With PBEsol, we obtain for trigonal ordered In0.5Al1.5BN3 [P3m1] (under 10 GPa) a theoretical direct band gap of 1.099 eV. Calculations on tetragonal Pb4CdSeTe4 [I4/mmm] with HSE06 yield a strong optical absorption onset E_onset at 10 μm⁻¹ of 1.592 eV, a reflectance at 589 nm of 58.32 %, a RI at 589 nm of 5.936, an extinction coefficient at 589 nm of 2.976, a RI at 193 nm of 1.212 and an extinction coefficient at 193 nm of 1.335. With rVV10, we obtain for triclinic C5H10N10O2 [P-1] (under 1 GPa) an atomic volume of 9.5 Å³/atom. When C5H10N10O2 (P-1) at ambient pressure is measured, the volume is 10.41 Å³/atom (100 K, diffraction). With optPBE-vdW, we obtain for orthorhombic ordered Ga0.625Al0.375Bi [Amm2] (at the lattice parameters of Ga5Al3Sb8) a density of electronic states g(E) within roughly 0.4 eV on either side of the Fermi level of 0.062 states/eV per atom. With LDA, we obtain for orthorhombic ordered Sc0.2Al0.8N [Immm] (remark: doubtful: it includes the strain energy of another functional's geometry) a ΔEf of -1.65 eV atom⁻¹. Calculations on rhombohedral KScC2O6 [R-3] with MACE-MPA-0+D3(BJ) (machine-learned potential) yield an arithmetic mean of the Voigt and Reuss shear moduli of 23.10 GPa, a Young's modulus (Voigt–Reuss–Hill average) of 59.91 GPa, a second-order elastic constant C11 of 131.3 GPa, a second-order elastic constant C12 of 33.46 GPa, a second-order elastic constant C13 of 36.71 GPa and a second-order elastic constant C33 of 41.26 GPa. With PBEsol, we obtain for karrooite (MgTi2O5) ((010) plane strained biaxially by +1.6%, remaining dimensions unchanged) an E(ε) − E(0) of 6.407 meV per atom and an average in-plane stress (tensile positive) of 5.911 GPa. With PBEsol, we obtain for rhombohedral Ba4ZrTaRu2O12 [R-3m] a highest spin magnetic moment among all atomic sites of 0.872 Bohr magnetons. Calculations on monoclinic MgZn2Cl6 [C2/m] with rVV10 yield a me* of 0.40 m0. Calculations on In2Al2NAs3 [Amm2] (+2.25% shear strain between [100] and [001]) with r²SCAN-L (remark: doubtful: the average over energy may be far from the value at the Fermi level itself, and can even change the other way) yield a density of electronic states g(E) within roughly 0.2 eV on either side of the Fermi level of 0.124 states/eV per atom. With HLE17, we obtain for rhombohedral Mg2ZrGeO6 [R3] a me* of 1.15 m0. With HSE06, we obtain for orthorhombic BaSr2Li4 [Immm] (remark: doubtful: it relaxed to a cell whose proportions differ from the given one's by over 8%) a theoretical bandgap energy of 0.00 eV. Calculations on tetragonal FePdCu2 [I-4m2] (collinear up-up-down state) with PBEsol yield a magnetization M of 0.28 Bohr magnetons per atom. Calculations on MgCdSe2 [Amm2] (+1% biaxial strain in the (100) plane) with DD-r²SCANH yield a theoretical bandgap energy of 2.88 eV. With MACE-MPA-0 (machine-learned potential), we obtain for cubic Ca3MgO [Pm-3m] an atomic volume of 25.0 Å³/atom. With PBEsol, we obtain for cubic ordered FeMn2In0.75Ga0.25 [Pm-3m] an atomic volume of 13.3 Å³/atom. Calculations on rhombohedral ZnNiO2 [R3m] (two-up, two-down spin sequence) with BEEF-vdW yield a density of electronic states g(E) within roughly 0.4 eV on either side of the Fermi level of 0.662 states/eV per atom, a highest spin magnetic moment among all atomic sites of 1.329 Bohr magnetons and a total energy relative to the ferromagnetically initialised calculation of 90.79 meV per Ni atom. With LDA, we obtain for tetragonal Sc4Ru3Pd [P4/mmm] a density of electronic states g(E) within roughly 0.4 eV on either side of the Fermi level of 0.638 states/eV per atom. Calculations on Y4Au4SiGe3 [Cm] with HSE06 yield an atomic volume of 20.6 Å³/atom. With PBEsol, we obtain for Ga4In3P5As2 [R3m] (-1.5% biaxial strain in the (0001) plane) a theoretical bandgap energy of 0.17 eV. With HISS, we obtain for monoclinic CdPb4Se3Te2 [Cm] a theoretical direct band gap of 1.407 eV and an orientationally averaged effective hole mass (harmonic average) of 0.181 m0. With rev-vdW-DF2, we obtain for rhombohedral Bi3SbTe6 [R-3m] (R-3m-ordered, unlike-pair fraction 0%) an energy difference ΔE with respect to the R3m ordered configuration of -0.360 meV per atom. Calculations on triclinic C4H5N3O2 [P1] (under 2 GPa) with r²SCAN+D3(BJ) (remark: doubtful: it relaxed to a cell whose proportions differ from the given one's by over 8%) yield an atomic volume of 8.4 Å³/atom. As measured, C4H5N3O2 (P1) at ambient pressure has a volume of 9.69 Å³/atom (105 K, diffraction). With r2SCAN, we obtain for orthorhombic Hf4N [Cmce] (under 10 GPa) a unit cell dimension a of 6.263 Å, a lattice constant b of 10.99 Å, a c lattice constant of 5.024 Å, a crystal density of 13.98 g/cm³, a mean nearest-neighbour distance of 2.188 Å and a d_min(N–first shell) of 2.181 Å. Calculations on CdZnSe2 [P3m1] (-2.4% biaxial strain in the (0001) plane) with HSE06 yield a theoretical direct band gap of 1.410 eV. In experiments on unstrained CdZnSe2 (alloy, F-43m), the band gap is 2.1 eV (experimental value quoted from Adachi's 2009 compilation). With HSE06, we obtain for Zr3InN [Pm-3m] (-3% uniaxial strain along [001], other dimensions held) a theoretical bandgap energy of 0.00 eV. With SevenNet-0 (machine-learned potential), we obtain for Hf4NiAs [P4/mcc] an atomic volume of 18.5 Å³/atom. Calculations on trigonal Sn6CO2 [P-31m] with r²SCAN+rVV10 yield a ΔEf of 0.20 eV atom⁻¹. With PBEsol, we obtain for HfZr3O8 [C2/m] an atomic volume of 12.6 Å³/atom. Calculations on tetragonal rutile SnO2 with evGW0@r²SCAN yield a theoretical bandgap energy of 3.27 eV. As measured, it has a band gap of 3.5 eV (rutile). Calculations on monoclinic Ti2NbTe4 [C2/m] (biaxial ε∥ = +0.75%, (001) plane) with PBEsol yield a distance from niobium to the furthest atom in its first coordination sphere of 3.183 Å and an εzz (z normal to the (001) plane) of -0.389 %. With PBEsol, we obtain for tetragonal Zn3Se2Te [I-4m2] a me* of 0.08 m0.